Computed values

We ran rev-vdW-DF2 on trigonal Sn₆S (P-31c) (+1% biaxial strain in the (0001) plane, other dimensions held) and found that its density of states within about 0.4 eV of the Fermi energy is 0.527 states/eV per atom and its mean in-plane stress (negative in compression) is 1.059 GPa. We ran LDA+SOC on rock-salt SnSe (Fm-3m) and found that its computed E_g^dir is 0.214 eV. Experimentally, SnSe (orthorhombic layered, Pnma) has a smallest direct gap of 1.06 eV (single crystal, 300 K, spectroscopic ellipsometry). When rhombohedral PbFe₂HfO₆ (R32) (on the lattice of BaFe2HfO6) is calculated with GGA-PBEsol, the density of states within about 0.2 eV of the Fermi energy is 0.502 states/eV per atom and the largest atomic spin magnetic moment is 2.679 μ_B. When trigonal HfTa₅N₆ (P-31m) is calculated with GGA-PBE, the mass density is 14.56 g/cm3, the average nearest-neighbor distance is 2.245 angstrom, the unit cell dimension a is 5.104 angstrom, the lattice parameter c is 5.902 angstrom and the Hf-site bond length averaged over the 6 nearest neighbours is 2.272 angstrom. When trigonal W₂Mo₂S₅Se₃ (P3m1) (+2.4% biaxial strain in the (0001) plane) is calculated with r2SCAN+D3(BJ) (remark: without LO-TO splitting), the highest optical phonon frequency at Γ is 437 1/cm. We ran GGA-PBE on tetragonal Sr₂SbTaO₆ (P4/mmm) (at 8 GPa) and found that its volume is 14.0 A^3/atom. We ran GGA-PBE on tetragonal PtNi₂CuAl₂ (P4mm) and found that its heat of formation is -0.45 eV per atom. When monoclinic YScTa₂O₈ (C2) is calculated with r2SCAN+rVV10, the computed VBM–CBM gap is 4.25 eV. We ran MACE-MPA-0 (machine-learned potential) on Hf2ZrTiO8 (P-42m) and found that its volume is 11.0 A^3/atom. We ran GGA-PBEsol on trigonal FePtNi (P3m1) (on the lattice of FeCoNi) and found that its largest atomic spin magnetic moment is 2.405 μ_B, its Drude plasma energy ħω_p averaged over directions is 7.112 eV, its Drude plasma frequency for light polarized in the basal plane is 7.800 eV, its bare c-axis plasma frequency ω_p,c is 5.483 eV, its ρ × λ (directional average) is 5.962 10⁻¹⁶ Ω m² and its in-plane ρ_0 × λ (⊥ c) is 4.999 10⁻¹⁶ Ω m². We ran GGA-PBEsol on monoclinic In₅GaNAs₅ (Cm) (+1.5% uniaxial strain along [001]) and found that its computed VBM–CBM gap is 0.00 eV. When tetragonal CdZnS₂ (P-4m2) is calculated with GGA-PBEsol, the computed E_g^dir is 1.371 eV. We ran GGA-PBE on orthorhombic TiWO₅ (Amm2) (-4.5% biaxial strain in the (100) plane) and found that its d_max from W to its first coordination shell is 1.998 angstrom and its strain along the (100) plane normal is 0.607 %. When spinel silicon nitride (+0.8% biaxial strain in the (001) plane) is calculated with GFN1-xTB (tight binding), the volume is 9.1 A^3/atom. Experimentally, unstrained Si3N4 (P63/m) has a volume of 10.39 Å³/atom (200 K, diffraction). When trigonal Se (P3221) (+2.4% biaxial strain in the (0001) plane) is calculated with PBE+D3(BJ), the unit cell dimension a is 4.157 angstrom, the lattice parameter c is 5.072 angstrom, the mass density is 5.184 g/cm3, the average nearest-neighbor distance is 2.433 angstrom, the shortest Se–neighbor distance in the first coordination shell is 2.433 angstrom and the d_max from Se to its first coordination shell is 2.433 angstrom. Experiment gives unstrained Se (hexagonal, P3121) a = 4.364, c = 4.959 Å (299 K, X-ray diffraction). Experiment gives unstrained Se (hexagonal-rhombohedral, gray, P3121) a density of 4.8 g/cm³. When cubic tungsten triselenide (Pm-3m) is calculated with r2SCAN meta-GGA, the density of states within about 0.2 eV of the Fermi energy is 0.654 states/eV per atom. When thortveitite-type indium disilicate (at 6 GPa) is calculated with GGA-PBEsol, the conduction-band effective mass is 0.36 m₀. We ran r2SCAN meta-GGA on rhombohedral Ta₈C₅ (R-3m) and found that its volume is 13.1 A^3/atom. When trigonal Ge₂SbAsTe₅ (P3m1) (-1.5% biaxial strain in the (0001) plane) is calculated with GLLB-SC, the computed VBM–CBM gap is 0.28 eV. When TiO2-II (Pbcn) (-1% biaxial strain in the (010) plane) is calculated with GGA-PBEsol, the unit cell dimension a is 4.496 angstrom, the length of lattice vector b is 5.556 angstrom, the lattice parameter c is 4.837 angstrom, the mass density is 4.390 g/cm3, the average nearest-neighbor distance is 1.864 angstrom and the shortest Ti–neighbor distance in the first coordination shell is 1.864 angstrom. Experiment gives TiO2 (Pbcn) a = 4.531, b = 5.501, c = 4.906 Å (powder, on the paper's own axes). Experiment gives unstrained TiO2 (columbite TiO2-II, Pbcn) a density of 4.33 g/cm³. We ran GW (G₀W₀@PBE) on GaAl3As4 (Amm2) and found that its computed E_g^dir is 1.929 eV. When Ga0.25Al0.75As (alloy, F-43m) is measured, the smallest direct gap is 2.42 eV (300 K, Schottky barrier photoresponse). We ran GGA-PBE on InGa3Al2P6 (Pm) and found that its lowest zone-center optical phonon frequency (negative if imaginary) is 63.29 1/cm, its direction-averaged optical dielectric constant is 9.844 and its long-wavelength refractive index n_∞ averaged over polarisation directions is 3.138. We ran revPBE+D3(BJ) on orthorhombic MgCd₃S₂Se₂ (Amm2) (-2.4% biaxial strain in the (010) plane) and found that its computed VBM–CBM gap is 1.27 eV. We ran GGA-PBEsol on Pb2ZrTiO6 (Pmm2) (started as Pmm2) (remark: doubtful) and found that its conduction-band effective mass is 0.99 m₀.